Task: estimate the PET-OMAD-S (machine-learned potential) result for HfZr2SiO8 (I-4) (at 10 GPa).
Answer: atomic volume 10.1 Å³ per atom

In the lab, ClFPb (P4/nmm) shows a band gap of 5.2 eV (single crystal, reflection spectroscopy).
Task: estimate the PBE0 result for matlockite (ClFPb).
Answer: calculated minimum vertical band gap 5.362 eV

Task: estimate the MACE-MPA-0 (machine-learned potential) result for AlAs$_6$Ga$_7$N$_2$ (R3m, No. 160).
Answer: stiffness matrix element C44 30.29 GPa

As measured, unstrained CdS (sphalerite, F-43m) has a band gap of 2.42 eV (298 K).
Q: What does TPSS give for zinc-blende cadmium(II) sulfide (F$\bar{4}$3m, No. 216) (-3% (001) biaxial strain, out-of-plane dimension fixed)?
A: The calculated bandgap is 1.42 eV.

Task: estimate the PBEsol result for Ba2YCu3O8 (P4/mmm).
Answer: density of states within about 0.4 eV of the Fermi energy 0.519 states/eV per atom

Task: estimate the PBE result for Fe$_2$Ge$_3$Si (Fmm2, No. 42) (sheared by +1.5% between the [001] and [010] axes).
Answer: magnetization M 0.00 μB/atom

Q: What does GFN1-xTB (tight binding) give for B$_6$N$_5$P (Cm, No. 8) (ε$_{biax}$ = +1% in the (010) plane)?
A: The energy difference ΔE with respect to the unstrained lattice is 3.453 meV atom⁻¹ and the mean biaxial stress (tension positive) is 7.905 GPa.

Q: What does MACE-MPA-0 (machine-learned potential) give for ditantalum boride (P$\bar{3}$m1, No. 164)?
A: The shear modulus (VRH average) is 75.22 GPa, the VRH-averaged elastic modulus E is 206.8 GPa, the stiffness matrix element C11 is 409.6 GPa, the stiffness matrix element C12 is 207.5 GPa, the stiffness matrix element C13 is 213.5 GPa and the stiffness matrix element C33 is 393.0 GPa.

Q: What does PBE give for N$_2$TiZr (P4/mmm, No. 123) (at 1.5 GPa)?
A: The lowest zone-center optical phonon frequency (negative if imaginary) is 217.9 cm^-1.

Task: estimate the LDA result for BaGe$_2$O$_6$Sr (P4/mmm, No. 123) (remark: doubtful: it includes the strain energy of another functional's geometry).
Answer: formation enthalpy -2.54 eV per atom

Task: estimate the PBE result for GeN$_6$Si$_2$Zn$_3$ (P31m, No. 157) (+0.8% axial strain in the [11$\bar{2}$0] direction).
Answer: atomic volume 11.2 Å³ per atom

Task: estimate the PBEsol result for PbSSnTe (P2$_1$/m, No. 11).
Answer: E − E(R3m ordering) -0.833 meV atom⁻¹

Q: What does HSE06@PBE give for cubic double perovskite GaO$_6$SbSr$_2$?
A: The calculated minimum vertical band gap is 2.827 eV.

Task: estimate the SevenNet-l3i5 (machine-learned potential) result for HgMgSe$_2$ (R3m, No. 160).
Answer: atomic volume 29.0 Å³ per atom

Task: estimate the PBE result for TaRu3 (Pm-3m).
Answer: lattice constant a 3.897 Å, ρ 13.59 g/cm3, mean distance to the closest neighbouring atom 2.756 Å and shortest interatomic distance involving Ru 2.756 Å

Task: estimate the MEAM (force field) result for FeMnNi$_6$ (P4/mmm, No. 123) (+1.5% (100) biaxial strain, out-of-plane dimension fixed).
Answer: energy difference ΔE with respect to the unstrained lattice 6.068 meV atom⁻¹ and mean biaxial stress (tension positive) 5.541 GPa

Q: What does GFN1-xTB (tight binding) give for Al$_4$AsNP$_2$ (R3m, No. 160) (remark: without LO-TO splitting)?
A: The highest-frequency Γ mode without LO–TO splitting is 497 cm^-1.

Task: estimate the PBE result for trilithium phosphide (P6/mmm, No. 191).
Answer: average high-frequency dielectric constant 5.157 and long-wavelength refractive index n$_∞$ averaged over polarisation directions 2.271

Q: What does PBE+D3(BJ) give for HfPtTe4 (P2/m)?
A: The density of states within about 0.2 eV of the Fermi energy is 0.381 states/eV per atom.

Experimentally, CuMnAs (P4/nmm) has a = 3.82, c = 6.318 Å (film, X-ray diffraction).
Q: What does PBE give for tetragonal CuMnAs (P4/nmm) (+3% biaxial strain in the (001) plane)?
A: The lattice constant a is 3.794 Å, the c is 6.285 Å, the ρ is 7.098 g/cm3, the mean distance to the closest neighbouring atom is 2.469 Å, the minimum first-shell distance around Mn is 2.432 Å and the longest Mn bond length in the first coordination shell is 2.877 Å.

In the lab, Sb (Pm-3m) shows a volume of 31.55 Å³/atom (diffraction).
Task: estimate the PBE result for simple cubic elemental antimony.
Answer: atomic volume 30.3 Å³ per atom

Q: What does LDA give for Si$_5$Sn (Cmc2$_1$, No. 36) (in the unit cell of GeSi$_5$)?
A: The calculated bandgap is 0.15 eV.

Q: What does PBE give for HFeS2 (Cmcm) (at 3 GPa) (remark: doubtful)?
A: The atomic volume is 13.6 Å³ per atom.

Q: What does r2SCAN give for Mn3Ni4AgO12 (R-3)?
A: The magnetization M is 0.70 μB/atom.

Measurements on Pt3Ti (Pm-3m) find a volume of 14.80 Å³/atom (diffraction).
Task: estimate the optB88-vdW result for L12 Pt$_3$Ti (Pm$\bar{3}$m, No. 221).
Answer: atomic volume 15.5 Å³ per atom

In experiments on unstrained AlN (P63mc), the band gap is 6.02 eV (298 K, direct).
Task: estimate the GW (G0W0@PBE) result for aluminium nitride (+3% axial strain in the [11$\bar{2}$0] direction).
Answer: calculated bandgap 5.56 eV

Q: What does PBEsol give for Al$_2$GaInSe$_6$ (Pm, No. 6) (sheared by +1.5% between the [001] and [010] axes)?
A: The effective mass of electrons is 0.20 mₑ.

Q: What does HSE03 give for CaO$_6$SrTi$_2$ (Fm$\bar{3}$m, No. 225)?
A: The calculated minimum vertical band gap is 3.064 eV.

Task: estimate the PBE result for MgO$_2$Pt (R$\bar{3}$m, No. 166) (+3% [11$\bar{2}$0] uniaxial strain, lateral dimensions fixed).
Answer: mean distance to the closest neighbouring atom 1.971 Å, minimum first-shell distance around Pt 1.943 Å and longest Pt bond length in the first coordination shell 1.943 Å

Measurements on unstrained NaNO3 (R-3c) find a volume of 12.69 Å³/atom (diffraction).
Task: estimate the RPBE result for nitratine (nitrate of soda) (ε$_{biax}$ = -3% in the (0001) plane).
Answer: atomic volume 13.9 Å³ per atom

Task: estimate the PBEsol result for NiPt (R-3m).
Answer: atomic volume 13.1 Å³ per atom

Task: estimate the PET-MAD-S 1.6 (machine-learned potential) result for Bi$_2$Cd (I4$_1$22, No. 98).
Answer: stiffness matrix element C44 16.75 GPa and ν (Hill average) 0.322